DFT results

formula & space group & case & method & remark & result & experiment \\
\hline
Ni$_{6}$N & P-31m & - & MACE-MPA-0 (machine-learned potential) & - & B$_{0}$ 211 GPa & - \\
YMn6Sn4Ge2 & P6/mmm & - & DFT-PBE & - & a 5.347 Å; c 8.715 Å & a = 5.399, c = 8.68 Å (295 K, powder XRD) \\
MgHg$_{3}$Se$_{3}$Te & Amm2 & - & DFT-HSE06 & - & mean atomic volume 30.2 Å³ per atom & - \\
Ag2ZnSiS4 & Pc & -1.5% uniaxial strain along [010] & DFT-HSE06 & - & a 6.457 Å; unit-cell parameter b 6.501 Å; c 10.25 Å; density 4.324 g/cc; mean distance to the closest neighbouring atom 2.257 Å; shortest Si nearest-neighbour distance 2.126 Å & unstrained Ag2ZnSiS4 (monoclinic, Pc): density 4.366 g/cm³ (calculated from X-ray cell) \\
HfMnCoRh & F-43m & -0.5% uniaxial strain along [001] & MACE-MPA-0 (machine-learned potential) & - & mean atomic volume 14.9 Å³ per atom & - \\
BaSrSbCl & R3m & - & rev-vdW-DF2 & - & mean atomic volume 37.7 Å³ per atom & - \\
FeCoNi$_{2}$B$_{4}$ & Pm & +3% uniaxial strain along [100], other dimensions held & MACE-MPA-0 (machine-learned potential) & - & E(ε) − E(0) 8.842 meV/atom; uniaxial stress (+ tensile, − compressive) 11.27 GPa & - \\
HgZn$_{4}$S$_{2}$Se$_{3}$ & R3m & - & SevenNet-l3i5 (machine-learned potential) & - & formation energy from the elements -0.61 eV/atom & - \\
NaZn$_{4}$As$_{3}$ & R-3m & - & PET-OMat-S (machine-learned potential) & - & mean atomic volume 21.1 Å³ per atom & volume 20.61 Å³/atom (200 K, diffraction) \\
CaY$_{3}$Al$_{8}$ & R3m & -3% biaxial strain in the (0001) plane & DFT-HSE06 & - & N(E) within ~0.4 eV of E$_{F}$ 0.411 states/eV per atom & - \\
RbRuF$_{6}$ & R-3m & - & DFT-PBEsol & - & mean atomic volume 16.4 Å³ per atom & - \\
La$_{4}$In$_{5}$O$_{13}$ & Pbam & - & DFT-PBEsol & - & lowest zone-center optical phonon frequency (negative if imaginary) 40.32 1/cm & - \\
Lu5CSe4 & I4/m & - & DFT-PBEsol & - & B$_{0}$ 92 GPa & - \\
FeCo$_{5}$Al$_{4}$ & P4/mmm & at 5 GPa & DFT-r2SCAN & - & reflectance (589 nm) 51.94 %; n(589 nm) 3.382; extinction coefficient k at 589 nm 2.991; n(193 nm) 2.093; extinction coefficient k at 193 nm 1.876 & - \\
Ag$_{2}$CuAl & P4/mmm & on the lattice of Ni2CuAl & DFT-PBEsol & - & N(E) within ~0.2 eV of E$_{F}$ 0.244 states/eV per atom; average electron speed at the Fermi level 11.77 10⁵ m/s; arithmetic mean of the Voigt and Reuss shear moduli 101.7 GPa; aggregate Young's modulus Y (VRH) 283.8 GPa; c$_{11}$ 561.0 GPa; c$_{12}$ 374.0 GPa & - \\
Ge4S3Se & Pmm2 & - & revTPSS & doubtful: it includes the strain energy of another functional's geometry & formation energy from the elements -0.27 eV/atom & - \\
GaBP2 & R3m & - & vdW-DF3-opt2 & - & electron effective mass 0.37 m_0 & - \\
Cd$_{2}$Mn$_{2}$SeTe$_{3}$ & P3m1 & - & MACE-MPA-0 (machine-learned potential) & - & formation energy from the elements -0.36 eV/atom & - \\
ZnHg2STe2 & P3m1 & - & DFT-PBEsol & - & formation energy from the elements -0.19 eV/atom & - \\
MoPt$_{7}$ & I4/mmm & - & DFT-r2SCAN & - & a 3.937 Å; c 15.80 Å; density 19.81 g/cc; mean distance to the closest neighbouring atom 2.751 Å & - \\
FeIn$_{2}$S$_{4}$ & I-4 & -1% biaxial strain in the (110) plane & DFT-PBEsol & - & N(E) within ~0.2 eV of E$_{F}$ 0.521 states/eV per atom; degree of spin polarisation around E$_{F}$ -99.99 %; maximum site-projected spin moment 3.166 μB; E(ε) − E(0) 1.144 meV/atom; average in-plane stress (σ$_{xx}$ + σ$_{yy}$)/2 (tensile > 0) -0.732 GPa & - \\
NbCrN & P4/nmm & -0.8% biaxial strain in the (100) plane & DFT-r2SCAN & - & mean atomic volume 11.0 Å³ per atom & unstrained NbCrN (P4/nmm): volume 11.36 Å³/atom (diffraction) \\
La4NiPdN4 & Cmmm & +2.4% biaxial strain in the (001) plane & GAM & - & N(E) within ~0.2 eV of E$_{F}$ 0.239 states/eV per atom & - \\
CO$_{2}$ & Pbcn & at 1 GPa & HSE06+D3 & - & calculated bandgap energy 8.41 eV & - \\